{"formula": "C₁₀H₈Br₂CdN₂", "sg": "Pban", "xc": "r2SCAN+rVV10", "mean Bader basin volume V_Bader of N [Å3]": 14.0, "mean Bader basin volume V_Bader of H [Å3]": 6.2, "mean Bader basin volume V_Bader of Cd [Å3]": 16.0, "mean Bader basin volume V_Bader of C [Å3]": 11.1, "mean Bader basin volume V_Bader of Br [Å3]": 36.7}
{"formula": "Ti2CoRh", "sg": "Fm-3m", "xc": "r²SCAN", "average QTAIM charge of Ti [e]": 1.40, "average QTAIM charge of Co [e]": -0.89, "average QTAIM charge of Rh [e]": -1.91}
{"formula": "La₂Ni₄IrSn₃", "sg": "P4̄m2", "xc": "r²SCAN", "volume scaling exponent of the magnetic moment": 5.46, "modulus of hydrostatic compression [GPa]": 111}
{"formula": "BaSc2F8", "sg": "C2", "xc": "r²SCAN", "volume [Å3/atom]": 14.9}
{"formula": "AgPuBr₄", "sg": "C2/m", "xc": "r2SCAN+rVV10", "mean Bader basin volume V_Bader of Ag [Å3]": 20.3, "mean Bader basin volume V_Bader of Pu [Å3]": 21.1, "mean Bader basin volume V_Bader of Br [Å3]": 36.0}
{"formula": "Pm₃TmS₆", "sg": "R3̄", "xc": "r2SCAN+rVV10", "DOS effective mass md* of the conduction band [m0]": 4.8, "conduction-band effective DOS at 300 K [cm⁻³]": 2.6e+20, "energy difference between the first and second conduction bands [eV]": 0.00, "hole eff. mass [m0]": 1.5, "density-of-states mass md* for holes [m0]": 2.4, "effective DOS Nv (T = 300 K) [cm⁻³]": 9.1e+19}
{"formula": "Mn₅GeB₂", "sg": "I4/mcm", "xc": "r²SCAN", "zz component of the Ge electric-field-gradient tensor in its principal axis system [×10²¹ V/m²]": 3.79, "EFG asymmetry parameter η at the Ge site": 0.00, "size of the Ge NMR quadrupolar coupling CQ [MHz]": 18.0, "highest NQR transition frequency for Ge [MHz]": 2.99, "zz component of the B electric-field-gradient tensor in its principal axis system [×10²¹ V/m²]": 0.36, "EFG asymmetry parameter η at the B site": 0.30}
{"formula": "NaMn3(CO3)4", "sg": "R32", "xc": "r2SCAN+U", "mean Bader basin volume V_Bader of Na [Å3]": 8.7, "mean Bader basin volume V_Bader of Mn [Å3]": 9.4, "mean Bader basin volume V_Bader of C [Å3]": 3.0, "mean Bader basin volume V_Bader of O [Å3]": 13.7}
{"formula": "Sc3Bi2Te", "sg": "Fddd", "xc": "r2SCAN+rVV10", "calculated E_gap with SO coupling [eV]": 0.00}
{"formula": "Sr₂IrGe₂", "sg": "C2/m", "xc": "r²SCAN", "Im ε_inter at ħω = 0.5 eV": 51, "Im ε_inter at ħω = 0.75 eV": 25, "Im ε_inter at ħω = 1 eV": 14, "Im ε_inter at ħω = 1.25 eV": 13, "Im ε_inter at ħω = 1.5 eV": 14, "Im ε_inter at ħω = 2 eV": 11}
{"formula": "K3TlPa2Te6", "sg": "C2/m", "xc": "r2SCAN+rVV10 shifted to the HSE06 gap", "RI (long-wavelength limit)": 2.49, "high-frequency dielectric constant": 6.22, "refractive index at 589 nm": 2.76, "double refraction at long wavelengths": 0.279, "Δn(589 nm)": 0.447, "photon energy at which the direct absorption coefficient reaches 1 μm⁻¹ [eV]": 1.83}
{"formula": "LiPaI4", "sg": "C2/m", "xc": "r2SCAN+rVV10", "intralayer hole effective mass [m0]": 2.9, "density-of-states mass md* for holes [m0]": 6.7, "effective DOS Nv (T = 300 K) [cm⁻³]": 4.3e+20, "energy separation to the next valence band of the same spin [eV]": 0.02, "splitting between the highest spin-up and highest spin-down valence states [eV]": 2.28}
{"formula": "SrSnF4", "sg": "P4/mmm", "xc": "r²SCAN", "zz component of the Sr electric-field-gradient tensor in its principal axis system [×10²¹ V/m²]": -0.28, "EFG asymmetry parameter η at the Sr site": 0.00, "size of the Sr NMR quadrupolar coupling CQ [MHz]": 2.08, "highest NQR transition frequency for Sr [MHz]": 0.347, "zz component of the Sn electric-field-gradient tensor in its principal axis system [×10²¹ V/m²]": 0.45, "EFG asymmetry parameter η at the Sn site": 0.00}
{"formula": "Ba₃Sn₂As₄", "sg": "P2₁/c", "xc": "r2SCAN+rVV10 shifted to the HSE06 gap", "RI (long-wavelength limit)": 3.17, "high-frequency dielectric constant": 10.0, "refractive index at 589 nm": 3.74, "double refraction at long wavelengths": 0.154, "Δn(589 nm)": 0.373, "photon energy at which the direct absorption coefficient reaches 1 μm⁻¹ [eV]": 1.51}
{"formula": "Pt₂As", "sg": "C2/m", "xc": "r²SCAN", "Im ε_inter at ħω = 3 eV": 16, "Im ε_inter at ħω = 5 eV": 9.5}
{"formula": "MoRh₄Pt₃", "sg": "I4/mmm", "xc": "r²SCAN", "bare conduction-electron plasma energy Ep [eV]": 4.94, "minimum unscreened ħω_p over polarizations [eV]": 3.92, "negative of the ratio of the real to the imaginary part of the permittivity at 633 nm": 0.70, "solar absorptivity of the opaque material [%]": 23, "daylight transmittance of a 10 nm film [%]": 11, "spectral width of the indefinite-permittivity range [eV]": 0.00}
{"formula": "Pd₃SnSb", "sg": "Cm", "xc": "r²SCAN", "Im ε_inter at ħω = 3 eV": 10, "Im ε_inter at ħω = 5 eV": 7.8}
{"formula": "Sr₂GaSbP", "sg": "P2₁/m", "xc": "r2SCAN+rVV10", "dNN(Ga–P) [Å]": 2.28, "dNN(Ga–Sb) [Å]": 2.68, "dNN(Sr–P) [Å]": 2.92}
{"formula": "CdC₂O₄·3H₂O", "sg": "P1̄", "xc": "r2SCAN+rVV10", "elastic tensor component C44 [GPa]": 13.1, "elastic tensor component C55 [GPa]": 16.9, "elastic tensor component C66 [GPa]": 10.7, "elastic tensor component C14 [GPa]": -5.4, "elastic tensor component C15 [GPa]": 1.8, "elastic tensor component C16 [GPa]": -2.3}
{"formula": "Ba₂Cu₂Ga", "sg": "Immm", "xc": "r²SCAN", "absorption cross section per unit volume of a small sphere in water from 400 to 700 nm [μm²/μm³]": 24, "absorption cross section per unit volume of a small sphere in water from 700 to 1350 nm [μm²/μm³]": 6.0}
{"formula": "Sr₃LaFe₄O₁₂", "sg": "Im3̄m", "xc": "r2SCAN+U", "Im ε_inter at ħω = 3 eV": 6.5, "Im ε_inter at ħω = 5 eV": 1.1}
{"formula": "SrMnSb₂", "sg": "P4/nmm", "xc": "r2SCAN+rVV10", "dNN(Mn–Sb) [Å]": 2.75, "shortest Sb–Sb distance [Å]": 3.11, "dNN(Sr–Sb) [Å]": 3.42}
{"formula": "SrCoGa5", "sg": "P4/mmm", "xc": "r²SCAN", "calculated bandgap energy [eV]": 0.00}
{"formula": "Ba3Sr2Al5Sn", "sg": "P-6m2", "xc": "r²SCAN", "mean interband ε″ (800–2500 nm)": 26}
{"formula": "La₃Au₄Al₄", "sg": "Immm", "xc": "r²SCAN", "elastic tensor component C11 [GPa]": 116, "elastic tensor component C12 [GPa]": 59.1, "elastic tensor component C13 [GPa]": 67.8, "elastic tensor component C22 [GPa]": 151, "elastic tensor component C23 [GPa]": 74.2, "elastic tensor component C33 [GPa]": 141}
{"formula": "Mg₃AgZn₈", "sg": "R3m", "xc": "r²SCAN", "Im ε_inter at ħω = 0.5 eV": 41, "Im ε_inter at ħω = 0.75 eV": 56, "Im ε_inter at ħω = 1 eV": 72, "Im ε_inter at ħω = 1.25 eV": 53, "Im ε_inter at ħω = 1.5 eV": 43, "Im ε_inter at ħω = 2 eV": 41}
{"formula": "NaFeAs", "sg": "P4/nmm", "xc": "r²SCAN", "electron effective mass in the ab plane [m0]": 2.3, "effective mass of electrons along the crystallographic c axis [m0]": 1.8}
{"formula": "Rb₃Mn₂SnCl₉", "sg": "P3̄m1", "xc": "r2SCAN+U+rVV10", "electron effective mass in the ab plane [m0]": 0.81, "effective mass of electrons along the crystallographic c axis [m0]": 1.0}
{"formula": "CrTeS₄", "sg": "P2/m", "xc": "r2SCAN+rVV10", "occupied S 3p band centre relative to EF [eV]": -3.25}
{"formula": "Ca3Ti2Si3O12", "sg": "Ia-3d", "xc": "r2SCAN+U", "occupation n_3d per Ti atom": 2.1, "normalized first moment of the occupied Ti 3d projected density of states about the VBM [eV]": -3.33, "occupation n_3p per Si atom": 0.9, "normalized first moment of the occupied Si 3p projected density of states about the VBM [eV]": -6.69, "occupation n_2p per O atom": 5.2, "normalized first moment of the occupied O 2p projected density of states about the VBM [eV]": -5.02}
{"formula": "CoNb3S6", "sg": "P6322", "xc": "r²SCAN", "largest magnetic moment from the spin density integrated over an atomic sphere [Bohr magnetons]": 2.09, "ΔE (lowest non-altermagnetic order minus lowest altermagnetic order) [meV per magnetic atom]": -25, "experiment": "ordered moment 1.64 μB (for Co, 10 K, powder neutron diffraction)"}
{"formula": "Cs₂PtTeSe", "sg": "Imm2", "xc": "r2SCAN+rVV10", "dNN(Pt–Se) [Å]": 2.53, "dNN(Pt–Te) [Å]": 2.63, "dNN(Cs–Se) [Å]": 3.65}